DFT results

Crystal	Space group	System	lab value	Theory	Cell volume per atom [Å^3/atom]
indium(III) nitride (InN)	F-43m	-	InN (P63mc): volume = 15.39 Å³/atom (diffraction)	PBE	16
alpha-titanium	-	-	volume = 17.64 Å³/atom (diffraction)	MACE-MPA-0 (machine-learned potential)	17
LaAg<sub>2</sub>In	Fm-3m	-	volume = 22.90 Å³/atom (diffraction)	PET-MAD-S 1.6 (machine-learned potential)	23
Eu<sub>3</sub>FeC<sub>3</sub>	P6<sub>3</sub>/m	-	-	PBE+U	20
ZrGeSi<sub>2</sub>O<sub>8</sub>	C2/m	-	-	PET-OMAD-S (machine-learned potential)	9
ordered Ge<sub>0.5</sub>Si<sub>0.5</sub>C	P3m1	-	-	PET-OMat-S+D3(BJ) (machine-learned potential)	11
In3GaSbAs3	Pmm2	-1% biaxial strain in the (001) plane	-	r2SCAN	28
Ba<sub>3</sub>In<sub>2</sub>O<sub>6</sub>	I4/mmm	-	volume = 17.33 Å³/atom (diffraction)	PBEsol	17
ZrWN<sub>2</sub>	P-6m2	-	-	PBEsol	11
Pd<sub>3</sub>AuBiSn	P3m1	-	-	LAK	20
Ag<sub>3</sub>Zn<sub>3</sub>Ga<sub>2</sub>	Amm2	-	-	PBEsol	16
CdHgSSe	P3m1	-	-	vdW-DF	29
Cr<sub>2</sub>V<sub>3</sub>O<sub>9</sub>	Cc	-	-	PBE+U	13
Mn<sub>2</sub>FeNi	P4mm	-	-	MEAM (force field)	12
NiCu2Al	Cmmm	-	-	SevenNet-l3i5 (machine-learned potential)	12
Sc<sub>2</sub>Pd<sub>3</sub>Al<sub>3</sub>	P-4m2	-	-	PBEsol	16
CsKH<sub>6</sub>GeO<sub>6</sub>	R3	-	-	SCAN	11
In2PbP2	Cmcm	-0.8% uniaxial strain along [100]	-	PBE	26
In2GaAlAs4	Pm	-	-	SevenNet-l3i5 (machine-learned potential)	27
ReSTe	R3m	at 2 GPa	ReSTe (F-43m) at ambient pressure: volume = 21.19 Å³/atom (diffraction)	rev-vdW-DF2	20
MoRu	Amm2	-	-	PBEsol	14
hafnium monosulfide (HfS)	Fm-3m	-	-	PBE	17
ordered AlP<sub>0.875</sub>As<sub>0.125</sub>	Pmm2	+2% uniaxial strain along [010]	-	MACE-MPA-0 (machine-learned potential)	21
PZT 50/50 (Pb<sub>2</sub>ZrTiO<sub>6</sub>)	R3m	-	-	MACE-MPA-0 (machine-learned potential)	14